Simulation summary

We ran r2SCAN+rVV10 on the (100) surface of RuCoNi (C2/m) (20.9 Å film) and found that its net magnetic moment is 0.99 μB/atom.
We ran HSE12s on the monoclinic Fe₅Pt₄Pd (110) surface (P2/m, #10) (6.9-Å-thick slab) and found that its net magnetic moment is 1.91 μB/atom.
We ran HISS on orthorhombic Ti₄CuAg₅ (Amm2, #38) and found that its net magnetic moment is 0.52 μB/atom.
We ran HSEsol on the (010) surface of Y2CrMnO6 (P21/c) (8.5 Å film) (remark: not the ground state) and found that its net magnetic moment is 0.70 μB/atom.
We ran DFT (PBEsol) on monoclinic Mn₂Fe₃ (C2/m, #12) and found that its net magnetic moment is 1.59 μB/atom.
When cubic Ti₃Mn₄Cr (Im-3m, #229) is calculated with mTASK (remark: doubtful), the net magnetic moment is 1.29 μB/atom.
When trigonal RuCo₃ (P-3m1, #164) is calculated with DFT (PBEsol), the net magnetic moment is 1.11 μB/atom.
When the rhombohedral Fe₆Ga (0001) surface (R-3m, #166) (11.4-Å-thick slab) is calculated with DFT (r2SCAN), the net magnetic moment is 2.30 μB/atom.
We ran DFT (r2SCAN) on the (11-20) surface of Co4Cu3 (R-3m) (3.7 Å film) and found that its net magnetic moment is 1.11 μB/atom.
When a nanosheet of rhombohedral Ca₂MnI₆ (R-3, #148) (2-layer) is calculated with r2SCAN+rVV10, the net magnetic moment is 0.56 μB/atom.
When monoclinic Co₇Ga₃ (C2/m, #12) is calculated with optPBE-vdW, the net magnetic moment is 0.73 μB/atom.
When tetragonal La₄Fe₂AlGaC₂ (I4/mmm, #139) is calculated with rMS-RPBEl, the net magnetic moment is 0.15 μB/atom.
When the orthorhombic FeNi₂ (001) surface (Cmcm, #63) (5.2-Å-thick slab) is calculated with DFT (r2SCAN), the net magnetic moment is 1.51 μB/atom.
We ran BEEF-vdW on the tetragonal BaCoAuP (100) surface (P4/nmm, #129) (5.7-Å-thick slab) and found that its net magnetic moment is 0.00 μB/atom.
When the monoclinic CoTiRhSe₄ (010) surface (Cm, #8) (8.7-Å-thick slab) is calculated with hybrid DFT (HSE06), the net magnetic moment is 0.29 μB/atom.
When cubic barium ruthenate is calculated with hybrid DFT (HSE06), the net magnetic moment is 0.42 μB/atom. Experimentally, BaRuO3 (Pm-3m) has a saturation moment per atom of 0.16 μB (3C cubic perovskite).
When the cubic Rb₂RuI₆ (111) surface (Fm-3m, #225) (12.7-Å-thick slab) is calculated with DFT (PBEsol), the net magnetic moment is 0.22 μB/atom.
When a nanosheet of monoclinic NbMoS₃Se (Cm, #8) (1 layer thick) is calculated with rVV10, the net magnetic moment is 0.00 μB/atom.
When tetragonal TaWNb₂Co₆Al₆ (I4mm, #107) is calculated with DFT (r2SCAN), the net magnetic moment is 0.38 μB/atom.
When the tetragonal BaSrRu₂O₆ (100) surface (I-42m, #121) (5.6-Å-thick slab) is calculated with hybrid DFT (HSE06), the net magnetic moment is 0.40 μB/atom.
When the (110) surface of Mn2FeAl3 (P4/mmm) (6.0 Å film) is calculated with hybrid DFT (HSE06), the net magnetic moment is 1.59 μB/atom.
We ran DFT (r2SCAN) on rhombohedral lanthanum cobalt manganite and found that its net magnetic moment is 0.60 μB/atom. Experimentally, La2CoMnO6 (P21/c) has a saturation moment per atom of 0.568 μB (powder, 5 K, vibrating-sample magnetometry at 5 T).
We ran DFT (r2SCAN) on Ba2NiF6 (P-3m1) and found that its net magnetic moment is 0.22 μB/atom.
When a film with its surfaces parallel to the (110) planes of Co₃Pt₂Al (thickness ≈ 8 Å, indexed as {110} in the underlying tetragonal cell, Cu substituted for the outermost Al) is calculated with DFT (r2SCAN), the net magnetic moment is 1.05 μB/atom.
When orthorhombic NaNpCO₅ (Pmn2₁, #31) is calculated with HSEsol, the net magnetic moment is 0.25 μB/atom.
When orthorhombic Mn₅Ge (Cmmm, #65) is calculated with DFT (r2SCAN) (remark: doubtful), the net magnetic moment is 0.56 μB/atom.
When a film with its surfaces parallel to the (110) planes of CrRuIrGa (approximately 10 Å thick, with V on the outermost Cr sites) is calculated with DFT (PBEsol), the net magnetic moment is 0.30 μB/atom.
We ran HSE03 on Rb4IrO4 (C2/m) and found that its net magnetic moment is 0.33 μB/atom.
When cubic NbCr₃C₄ (Pm-3m, #221) is calculated with BEEF-vdW, the net magnetic moment is 0.68 μB/atom.
When a film with its surfaces parallel to the (110) planes of Cs₂Rh₂NiS₄ (≈8-Å-thick layer, indices in the ordered crystal's lattice basis) is calculated with BEEF-vdW, the net magnetic moment is 0.07 μB/atom.
When the tetragonal Fe₂Pt₃Ni (110) surface (P4/mmm, #123) (3.8-Å-thick slab) is calculated with hybrid DFT (HSE06) (remark: doubtful: the run may have ended in a false, metastable or unconverged electronic or spin state), the net magnetic moment is 1.50 μB/atom.
When the (101) surface of SrMnSb2 (P4/nmm) (4.1 Å film) is calculated with hybrid DFT (HSE06) (remark: not the ground state), the net magnetic moment is 1.22 μB/atom.